DFT results

| formula | symmetry | system | theory | remark | result | measured |
|---|---|---|---|---|---|---|
| rock-salt rubidium fluoride | Fm3̄m, no. 225 | based on the r2SCAN crystal structure | HSE06 with spin-orbit coupling | - | theoretical least direct gap 7.75 eV | band gap = 10.3 eV (NaCl structure) |
| orthorhombic PbFeO(BO₃) | Pnma, no. 62 | - | DFT-LDA | - | volume 10.6 Å³/atom | volume = 12.43 Å³/atom (diffraction) |
| tetragonal scheelite bismuth vanadate | - | based on the r2SCAN crystal structure | PBE0 | - | theoretical least direct gap 4.08 eV | - |
| orthorhombic Re₂P | Pnma, no. 62 | - | vdW-DF2 | - | isotropic shear modulus 146 GPa; isotropic Young's modulus 362 GPa; isotropic Poisson's ratio 0.237; elastic constant C11 503 GPa; elastic constant C12 155 GPa; elastic constant C13 138 GPa | - |
| half-Heusler titanium nickel tin | - | - | HSE06+D3 | - | formation energy -0.65 eV/atom | - |
| orthorhombic antimony tetroxide (SbO₂) | Pna2₁, no. 33 | - | GGA-PBEsol | - | lattice constant a 5.474 Å; lattice constant b 4.840 Å; lattice constant c 11.799 Å | a = 5.434, b = 4.809, c = 11.779 Å (diffraction, on the paper's own axes) |
| hexagonal phosphorus pentoxide | R3c, no. 161 | - | GGA-PBEsol | it relaxed far from the starting structure | formation energy -2.02 eV/atom | formation enthalpy = -360 kcal/mol for P2O5 (M form, 291 K, from white P, combustion calorimetry) |
| orthorhombic ErBiW₂O₉ | Pnma, no. 62 | - | DFT-LDA | - | volume 13.1 Å³/atom | volume = 13.79 Å³/atom (293 K, diffraction) |